B₅N₃P₂ in No. 160
functional: DFT-PBEsol
average volume per atom: 8.0 Å³ per atom

InGaNSb in Pmm2
functional: DFT-PBEsol
average volume per atom: 20.7 Å³ per atom

IrAgCuIn in Pmmm, -1.5% biaxial strain in the (001) plane
functional: DFT (r2SCAN)
average volume per atom: 15.5 Å³ per atom

ordered Si₀.₅Ge₀.₅ in No. 6
functional: MACE-MPA-0 (machine-learned potential)
average volume per atom: 21.7 Å³ per atom

L12 NbRu₃, at 7.5 GPa
functional: DFT-PBEsol
average volume per atom: 13.9 Å³ per atom

Y3InN4 in R-3m, at 20 GPa
functional: PET-OMat-S+D3(BJ) (machine-learned potential)
average volume per atom: 12.6 Å³ per atom

C54 TiSi2 in Fddd
functional: BLYP
average volume per atom: 15.1 Å³ per atom
observed: volume 14.14 Å³/atom (diffraction)

FeO₆SnSr₂ in No. 225
functional: SevenNet-l3i5 (machine-learned potential)
average volume per atom: 13.1 Å³ per atom